| Formula | Space group | Case | Method | Result | measured |
|---|---|---|---|---|---|
| tetragonal LiMg2AlS4 | I-4, No. 82 | temperature: 300 | HSE06 | c-axis lattice thermal conductivity at 300 K from the Boltzmann transport equation with HSE06 15.71 W/(m·K) | - |
| triclinic K2Na9LiAl2As6 | P1, No. 1 | temperature: 300 | HSE06 | c-axis lattice thermal conductivity at 300 K from the Boltzmann transport equation with HSE06 0.55 W/(m·K) | - |
| cubic RaHfO3 | Pm-3m, No. 221 | temperature: 300 | HSE06 | c-axis lattice thermal conductivity at 300 K from the Boltzmann transport equation with HSE06 12.42 W/(m·K) | - |
| orthorhombic ZnGa2GeN4 | Pmn21, No. 31 | temperature: 300, grain: 1000 | HSE06 | c-axis lattice thermal conductivity at 300 K from the Boltzmann transport equation with HSE06 95.20 W/(m·K) | - |
| double perovskite Sr2AlTaO6 | Fm-3m | temperature: 300, grain: 20 | HSE06 | c-axis lattice thermal conductivity at 300 K from the Boltzmann transport equation with HSE06 8.41 W/(m·K) | - |
| trigonal CaSiTeO6 | P-31c, No. 163 | temperature: 300 | HSE06 | c-axis lattice thermal conductivity at 300 K from the Boltzmann transport equation with HSE06 5.65 W/(m·K) | - |
| rhombohedral RaSnF6 | R-3, No. 148 | temperature: 300 | HSE06 | c-axis lattice thermal conductivity at 300 K from the Boltzmann transport equation with HSE06 1.19 W/(m·K) | - |
| alpha-Zn3V2O8 | - | temperature: 300 | HSE06 | c-axis lattice thermal conductivity at 300 K from the Boltzmann transport equation with HSE06 2.97 W/(m·K) | - |
| monoclinic Al2GeO5 | C2/c, No. 15 | temperature: 300 | HSE06 | c-axis lattice thermal conductivity at 300 K from the Boltzmann transport equation with HSE06 15.94 W/(m·K) | - |
| monoclinic WMoGe2As2 | Cm, No. 8 | temperature: 300 | HSE06 | c-axis lattice thermal conductivity at 300 K from the Boltzmann transport equation with HSE06 18.89 W/(m·K); ΔκL/κL from natural to isotopically pure composition (HSE06, 300 K) 8.3 % | - |
| rhombohedral ZnAl4As4Se | R3m, No. 160 | temperature: 300 | HSE06 | c-axis lattice thermal conductivity at 300 K from the Boltzmann transport equation with HSE06 15.40 W/(m·K) | - |
| ZrSnO4 | Cmmm | temperature: 300 | HSE06 | c-axis lattice thermal conductivity at 300 K from the Boltzmann transport equation with HSE06 40.97 W/(m·K) | - |
| Cu2BeSiS4 | I-4 | temperature: 300 | HSE06 | c-axis lattice thermal conductivity at 300 K from the Boltzmann transport equation with HSE06 7.04 W/(m·K) | - |
| cubic MgZnAl4S8 | F-43m, No. 216 | temperature: 300 | HSE06 | c-axis lattice thermal conductivity at 300 K from the Boltzmann transport equation with HSE06 10.07 W/(m·K) | - |
| cubic Pr2Pt2O7 | Fd-3m, No. 227 | temperature: 300 | HSE06 | c-axis lattice thermal conductivity at 300 K from the Boltzmann transport equation with HSE06 13.81 W/(m·K) | - |
| rhombohedral CaGe(BO3)2 | R-3, No. 148 | temperature: 300 | HSE06 | c-axis lattice thermal conductivity at 300 K from the Boltzmann transport equation with HSE06 8.33 W/(m·K) | - |
| rhombohedral KZnGa3P4 | R3m, No. 160 | temperature: 300 | HSE06 | c-axis lattice thermal conductivity at 300 K from the Boltzmann transport equation with HSE06 1.81 W/(m·K) | - |
| rhombohedral ZnSiF6 | R-3, No. 148 | temperature: 300 | HSE06 | c-axis lattice thermal conductivity at 300 K from the Boltzmann transport equation with HSE06 3.98 W/(m·K) | - |
| cubic Sr2HgGe | Fm-3m, No. 225 | temperature: 300 | HSE06 | c-axis lattice thermal conductivity at 300 K from the Boltzmann transport equation with HSE06 0.88 W/(m·K) | - |
| osarsite (OsAsS) | P21/c, No. 14 | temperature: 300 | HSE06 | c-axis lattice thermal conductivity at 300 K from the Boltzmann transport equation with HSE06 49.39 W/(m·K) | - |
| hexagonal HfCl2 | P63/mmc, No. 194 | temperature: 300 | HSE06+D3 | c-axis lattice thermal conductivity at 300 K from the Boltzmann transport equation with HSE06 2.58 W/(m·K) | - |
| monoclinic Ga4SnO8 | C2/m, No. 12 | temperature: 300 | HSE06 | c-axis lattice thermal conductivity at 300 K from the Boltzmann transport equation with HSE06 11.34 W/(m·K) | - |
| trigonal Mg3Ta6O11 | P-3m1, No. 164 | temperature: 300 | HSE06 | c-axis lattice thermal conductivity at 300 K from the Boltzmann transport equation with HSE06 15.00 W/(m·K) | - |
| orthorhombic SnGeO4 | Cmmm, No. 65 | temperature: 300 | HSE06 | c-axis lattice thermal conductivity at 300 K from the Boltzmann transport equation with HSE06 40.22 W/(m·K) | - |
| trigonal KTl2La3Se6 | P-3m1, No. 164 | temperature: 300 | HSE06 | c-axis lattice thermal conductivity at 300 K from the Boltzmann transport equation with HSE06 0.51 W/(m·K) | - |
| RaNiO3 | P63/mmc | temperature: 300 | HSE06 | c-axis lattice thermal conductivity at 300 K from the Boltzmann transport equation with HSE06 56.39 W/(m·K) | - |
| CdIn2SnP4 | I-42m | temperature: 300 | HSE06 | c-axis lattice thermal conductivity at 300 K from the Boltzmann transport equation with HSE06 31.46 W/(m·K) | - |
| orthorhombic Ca2SnO4 | Pbca, No. 61 | temperature: 300 | HSE06 | c-axis lattice thermal conductivity at 300 K from the Boltzmann transport equation with HSE06 5.91 W/(m·K) | - |
| tetragonal HgIn2SnP4 | I-42m, No. 121 | temperature: 300, grain: 50 | HSE06 | c-axis lattice thermal conductivity at 300 K from the Boltzmann transport equation with HSE06 8.51 W/(m·K); κL/κL,bulk for a grain size of 50 nm (HSE06, 300 K) 36 % | - |
| irarsite (IrAsS) | P213, No. 198 | temperature: 300 | HSE06 | c-axis lattice thermal conductivity at 300 K from the Boltzmann transport equation with HSE06 46.33 W/(m·K) | - |
| rhombohedral CsSc2SbO6 | R-3, No. 148 | temperature: 300 | HSE06 | c-axis lattice thermal conductivity at 300 K from the Boltzmann transport equation with HSE06 1.15 W/(m·K) | - |
| tetragonal GeO2 | - | temperature: 300 | HSE06 | c-axis lattice thermal conductivity at 300 K from the Boltzmann transport equation with HSE06 62.85 W/(m·K) | GeO2 (P42/mnm): thermal conductivity 52.9 W/(m K) (film, 1100 nm, along c, 300 K, time-domain thermoreflectance) |